Simulation summary

According to r2SCAN meta-GGA, tetragonal intermetallic Ta4WRu (P4/mmm) has a cell volume per atom of 17 Å³ per atom. At the r2SCAN meta-GGA level, monoclinic Br2 Cu3 F6 Tc1 (C2/m) shows a cell volume per atom of 18 Å³ per atom. According to r2SCAN+U, monoclinic C1 Co1 Li3 O7 P1 (P21/m) has a cell volume per atom of 10 Å³ per atom. According to r2SCAN+rVV10, triclinic C10H10CaO8S2 (P-1) has a cell volume per atom of 11 Å³ per atom. According to r2SCAN meta-GGA, monoclinic gold gallium germanide Au4GaGe (P2/m) has a cell volume per atom of 18 Å³ per atom. At the r2SCAN+rVV10 level, BaAg2SnSe2S2 (C2) shows a cell volume per atom of 26 Å³ per atom. At the r2SCAN+rVV10 level, triclinic C10H20I8S4 (P-1) shows a cell volume per atom of 16 Å³ per atom. In the lab, it shows a volume of 16.38 Å³/atom (150 K, diffraction). At the r2SCAN meta-GGA level, monoclinic barium actinium iridium oxide Ba4AcIr3O12 (C2/m) shows a cell volume per atom of 16 Å³ per atom. At the r2SCAN meta-GGA level, tetragonal cobalt nickel palladium nitride CoNi2PdN (P4/mmm) shows a cell volume per atom of 11 Å³ per atom. According to r2SCAN+U+rVV10, trigonal rubidium lithium manganese bromide Rb2LiMnBr6 (P-3m1) has a cell volume per atom of 29 Å³ per atom. According to r2SCAN meta-GGA, rhombohedral intermetallic CaSc2Au4Al (R-3m) has a cell volume per atom of 20 Å³ per atom. At the r2SCAN meta-GGA level, orthorhombic yttrium iridium germanide Y2Ir3Ge5 (Ibam) shows a cell volume per atom of 18 Å³ per atom. At the r2SCAN meta-GGA level, CaLaPdCu (Amm2) shows a cell volume per atom of 25 Å³ per atom. At the r2SCAN+rVV10 level, Li2USn3Se6 (C2/m) shows a cell volume per atom of 25 Å³ per atom. At the r2SCAN+rVV10 level, La3AuTe2 (C2/m) shows a cell volume per atom of 33 Å³ per atom. According to r2SCAN+rVV10, C12H10O2S2 (P21/c) has a cell volume per atom of 10 Å³ per atom.